crystal & space group & case & experiment & functional & remark & highest-frequency Γ mode without LO–TO splitting [1/cm] \\
\hline
B19 TiAu & Pmma & +1.5% biaxial strain in the (001) plane & - & DFT (PBEsol) & without LO-TO splitting & 227 \\
NbZrS2Te2 & Cm & - & - & HSE06+D3(BJ) & without LO-TO splitting & 358 \\
Mg$_{4}$GeSiO$_{8}$ & P3m1 & - & - & DFT (PBEsol) & without LO-TO splitting & 927 \\
3C-silicon carbide & - & - & highest zone-centre phonon 797.5 cm⁻¹ (3C (zinc blende), 292 K, FTIR reflectance) & DFT (r2SCAN) & without LO-TO splitting & 798 \\
Sn$_{3}$Si$_{5}$GeC$_{3}$ & Cm & +3% biaxial strain in (001), no Poisson relaxation & - & DFT (r2SCAN) & without LO-TO splitting & 694 \\
In5Al2As5Sb2 & R3m & - & - & DFT (r2SCAN) & without LO-TO splitting & 362 \\
Rb$_{4}$SSe & P4/mmm & biaxially strained by +1% in the (001) plane & - & HSE03+SOC & without LO-TO splitting & 151 \\
BeCdZn$_{2}$Se$_{4}$ & Pmm2 & - & - & DFT (PBEsol) & without LO-TO splitting & 491 \\
Nb$_{2}$Ru & I4/mmm & - & - & DFT (LDA) & without LO-TO splitting & 251 \\
Cs$_{2}$PbBr$_{4}$ & C2/m & - & - & PET-OMat-S (machine-learned potential) & without LO-TO splitting & 118 \\
C40 NbSi2 & P6222 & - & - & PET-MAD-S 1.6 (machine-learned potential) & without LO-TO splitting & 375 \\
Na$_{5}$CuO$_{4}$ & C2/m & - & - & r2SCAN+D3(BJ) & without LO-TO splitting & 542 \\